First-principles data

With DFT (r2SCAN), we obtain for Ti2ZrS4Se2 (P3m1) (-0.5% biaxial strain in the (0001) plane) (remark: doubtful: the gap is so narrow that the bands may be crossed or inverted) a calculated smallest direct gap of 0.196 eV.

Calculations on Zn4S3Se (No. 8) with hybrid DFT (HSE06) yield a calculated smallest direct gap of 3.028 eV.

In the lab, LiO (P63/mmc) at ambient pressure shows an optical gap of 3.0 eV (powder, 295 K, UV/Vis diffuse reflectance). Calculations on the lithium oxide LiO (No. 136) (at 12 GPa) with RS-DDH yield a calculated smallest direct gap of 7.824 eV.

Calculations on Sc2SSe2 (Immm) (at 2 GPa) with DFT (r2SCAN) yield a calculated smallest direct gap of 1.327 eV.

With hybrid DFT (HSE06), we obtain for Cs2Rb2NaAg3S4 (No. 42) a calculated smallest direct gap of 2.137 eV.

With B1WC, we obtain for Ba3OS2 (No. 164) (+1.6% uniaxial strain along [1-100]) a calculated smallest direct gap of 3.174 eV.

Calculations on AlGeTe (R-3m) with HLE16 yield a calculated smallest direct gap of 0.894 eV.

With HSE12s, we obtain for the sodium bismuth fluoride NaBiF4 (No. 141) a calculated smallest direct gap of 6.443 eV, a shear modulus (Hill average) of 25.34 GPa, a Young's modulus (Hill average) of 67.32 GPa, an elastic constant C11 of 112.4 GPa, an elastic constant C12 of 31.59 GPa and an elastic constant C13 of 40.34 GPa.

With hybrid DFT (HSE06), we obtain for Mg2PbS3 (P-3m1) (+2% biaxial strain in the (0001) plane) a calculated smallest direct gap of 2.362 eV.

Calculations on the copper indium iodide CuInI4 (No. 82) with hybrid DFT (HSE06) yield a calculated smallest direct gap of 2.434 eV.

Calculations on ZrSn2S3Se3 (No. 156) (-0.75% uniaxial strain along [11-20]) with GW (G0W0@r2SCAN) yield a calculated smallest direct gap of 2.100 eV.

With hybrid DFT (HSE06), we obtain for Bi2O2Se (No. 139) (at 5 GPa) a calculated smallest direct gap of 2.267 eV.

Experiment gives unstrained SnS2 (CdI2 type (C6), P-3m1) a smallest direct gap of 2.88 eV (direct transition, optical absorption). Calculations on 4H-SnS2 (+1.5% biaxial strain in the (0001) plane) with DD-RSH-CAM yield a calculated smallest direct gap of 2.643 eV.

Calculations on the tungsten aluminum oxide WAlO4 (No. 12) (+3% shear strain between [100] and [010]) with SCAN0 yield a calculated smallest direct gap of 3.389 eV.

With GLLB-SC, we obtain for the beryllium mercury telluride Be3HgTe4 (No. 215) (-3% biaxial strain in the (110) plane) a calculated smallest direct gap of 1.299 eV.

With DFT (LDA), we obtain for the magnesium mercury zinc telluride Mg2HgZnTe4 (No. 25) (+0.8% biaxial strain in the (100) plane) a calculated smallest direct gap of 0.924 eV.